Calculated properties

Task: estimate the PET-MAD-S 1.6+D3(BJ) (machine-learned potential) result for InGaSeTe (P3m1, trigonal).
Answer: mean atomic volume 29.4 A^3/atom

Task: estimate the CHGNet 0.3.0 (machine-learned potential) result for BaPbFeNbO6 (F-43m, cubic).
Answer: mean atomic volume 13.6 A^3/atom

Task: estimate the MACE-MPA-0+D3(BJ) (machine-learned potential) result for Hf3Zr2S2Se8 (Cm, monoclinic).
Answer: mean atomic volume 23.6 A^3/atom

Task: estimate the DFT (r2SCAN) result for Ag3TaSSe3 (R3m, rhombohedral).
Answer: mean atomic volume 29.6 A^3/atom

Task: estimate the DFT (PBEsol) result for La2Ni3Si2 (C2/m).
Answer: mean atomic volume 17.3 A^3/atom
When La2Ni3Si2 (P21/c) is measured, the volume is 18.65 Å³/atom (293 K, diffraction).

Task: estimate the OFR2 result for A15 Nb3Sn.
Answer: mean atomic volume 18.3 A^3/atom
Experiment gives Nb3Sn (Pm-3n) a volume of 18.49 Å³/atom (diffraction).

Task: estimate the DFT (r2SCAN) result for BaSrMg2In6 (C222).
Answer: mean atomic volume 28.7 A^3/atom

Task: estimate the hybrid DFT (HSE06) result for KRb2Tl3I6 (C2/m, monoclinic).
Answer: mean atomic volume 47.4 A^3/atom

Q: What does DFT (PBEsol) give for GaAl4N5 (Immm, orthorhombic)?
A: The mean atomic volume is 8.5 A^3/atom.

Task: estimate the MACE-MPA-0 (machine-learned potential) result for SrRhPdP2 (I-4m2).
Answer: mean atomic volume 17.4 A^3/atom

Q: What does DFT (r2SCAN) give for Cu4TiTe4 (I-42m, tetragonal)?
A: The mean atomic volume is 23.8 A^3/atom.

Q: What does DFT (r2SCAN) give for Ba2CuZn (R3m, rhombohedral)?
A: The mean atomic volume is 37.8 A^3/atom.